Computed values

## AlB2-type MgB2 (P6/mmm)
MS2 results
remark: without LO-TO splitting
top zone-centre optical mode: 733 cm^-1

## Ge1 Li2 O3 (Cmc21)
r2SCAN+D4 results
remark: without LO-TO splitting
top zone-centre optical mode: 814 cm^-1

## LiH (Fm-3m)
r2SCAN+rVV10 results
remark: without LO-TO splitting
top zone-centre optical mode: 614 cm^-1
experiment: highest zone-centre phonon 590.4 cm⁻¹ (zone-centre TO phonon)

## KEuGeS4 (P21)
vdW-DF-cx results
remark: without LO-TO splitting
top zone-centre optical mode: 399 cm^-1

## orthorhombic Sb2S3
rVV10 results
remark: without LO-TO splitting
top zone-centre optical mode: 312 cm^-1

## rock-salt LaS
BLYP results
remark: without LO-TO splitting
top zone-centre optical mode: 232 cm^-1

## Co1 F3 Rb1 (Pm-3m)
optB88-vdW results
remark: without LO-TO splitting
top zone-centre optical mode: 367 cm^-1
experiment: highest zone-centre phonon 372.6 cm⁻¹ (infrared reflectivity fit)

## zinc-blende AlAs (F-43m)
optB88-vdW results
remark: without LO-TO splitting
top zone-centre optical mode: 348 cm^-1
experiment: highest zone-centre phonon 363 cm⁻¹ (zinc blende, Raman)